DFT results

Crystal  Symmetry  Case  expt.  Theory  Remark  Volume [Å3/atom]
GeC  P42/mnm  -  -  PET-OMat-S (machine-learned potential)  -  12.8
ordered Zn₀.₅Cd₀.₅AlCl₄  P1  -  -  r²SCAN+D3(BJ)-ATM  -  26.4
ordered ZnS₀.₅Te₀.₅  R3m  -  -  MACE-MPA-0 (machine-learned potential)  -  24.9
BaAu2SiO3Se  P1  -  -  DFT (PBEsol)  -  19.1
Mg₄Pt₃AuGa₂  C2  -  -  DFT (PBEsol)  -  17.6
ordered Cd₀.₂Zn₀.₈Se₀.₂Te₀.₈  R3m  -2.4% biaxial strain in the (10-10) plane  -  DFT (r2SCAN)  -  27.8
CuGaC₄P₄  P4̄3m  -  -  DFT (r2SCAN)  -  29.3
Ba₂AlTaO₆  Fm3̄m  -  -  DFT (r2SCAN)  -  12.7
CaGe₄O₉  C2  -  -  DFT (LDA)  -  11.6
Sc2GaP  R-3m  -  -  r²SCAN+SOC  -  20.1
GeRu₂O₆  P3̄1m  -  -  HSEsol  doubtful  9.6
ordered Zr₂Fe₂Al₀.₅Ga₀.₅  C2/m  -  -  OFR2  -  15.7
Sn₂TiSe₄Te₂  C2/m  at 6 GPa  -  r²SCAN+D3(BJ)  -  23.7
Sc₂C₃N₆  C2/m  -  -  DFT (PBEsol)  -  10.7
AgBSe₂  I4̄2d  -  -  hybrid DFT (HSE06)  -  19.1
In4Se3S  R3m  at 0.5 GPa  -  rVV10  -  29.3
Rb₂ZnGeSe₄  I4̄2m  -1% biaxial strain in the (100) plane  -  DFT (r2SCAN)  -  28.1
Nb₃Al₅  Fmm2  -  -  DFT (PBEsol)  -  16.5
BaMgAl  I4/mmm  -  -  PET-OMAD-S (machine-learned potential)  -  30.8
ordered GaSb₀.₇₅As₀.₂₅  P3m1  -  -  hybrid DFT (HSE06)  -  27.4
Y₃Zn  P4/mmm  -  -  PET-OMat-S (machine-learned potential)  -  27.9
TiRh₂  Cmmm  -0.5% biaxial strain in the (001) plane  -  DFT (r2SCAN)  -  14.2
Ag2HgGeSe3Te  Cm  at 4 GPa  -  DFT (PBEsol)  -  24.2
D1a WNi₄  -  -  volume 11.67 Å³/atom (diffraction)  vdW-DF3-opt1  -  11.3
Mg₂Rh₃In  Cmmm  -0.75% uniaxial strain along [100]  -  DFT (PBEsol)  -  15.1
La₂SeSPo  Cm  -  -  DFT (PBEsol)  -  31.2
GaB₂P₃  P3m1  +1.6% biaxial strain in the (0001) plane  -  WC  -  14.7
K₂O  P4₂/mnm  -  K2O (Fm-3m): volume 22.22 Å³/atom (diffraction)  PET-OMAD-S (machine-learned potential)  -  25.2
Sr₂AlAsO₆  Fm3̄m  -  -  SCAN0  -  10.5
BeGePAs  I2₁2₁2₁  -  -  HSE03  -  18.6
Na₃ClF₂  P3̄m1  -  -  hybrid DFT (HSE06)  -  15.6
Y₂SiSe  P4/mmm  -  -  r²SCAN+SOC  -  24.5